Calculated properties

Th2SbN2 in I4/mmm, neutral native Th interstitial (Th(i)), -2% biaxial strain in the (001) plane, 25-atom supercell by PBEsol → largest shift of a host atom 0.629 Å
melilite-type La2Si3N4O3 by r2SCAN → calculated smallest direct gap 3.767 eV
Ge2SSe in Pmc21, sheet, 3 layers by optB86b-vdW → calculated smallest direct gap 1.129 eV; vs measured: bulk Ge2SSe (alloy, Pnma): smallest direct gap 1.38 eV (polarised absorption and photoreflectance)
CdPb3O4 in P4mm, isolated sheet, 1 monolayer by HSE06@PBE (remark: doubtful) → electron affinity 2.5 eV
Au2CuSn3 in P-6m2 by LDA → density of states within about 0.4 eV of the Fermi level 0.337 states/eV per atom
WMoN2 in P3m1 by PBEsol → density of states within about 0.4 eV of the Fermi level 0.391 states/eV per atom
SrCuSb in P63/mmc, Se substituting for Sb, 1 in 8 by revPBE+D3(BJ) (remark: doubtful: it includes the strain energy of another functional's geometry) → substitution energy -0.2 eV
InGaPSb in R3m, Ge substituting for Ga, 1 in 7 by LDA → density of states within about 0.4 eV of the Fermi level 0.194 states/eV per atom
In3AlP3As in Pm, neutral antisite P on the As sublattice (PAs), 32-site supercell, all Δμ = 0 relative to the elemental phases by PET-OMat-S (machine-learned potential) → formation energy -0.1 eV
Sn2CSi(11-20) surface in P3m1, film 7.8 angstroms in thickness by PBE → surface energy 0.5 J/m²
Cd5ZnP2Bi2 in Cmmm by PBE → density of states within about 0.4 eV of the Fermi level 0.164 states/eV per atom
B3 BeTe by PBE+D3(BJ)+SOC → calculated band gap 2.1 eV; vs measured: band gap 2.7 eV (zincblende)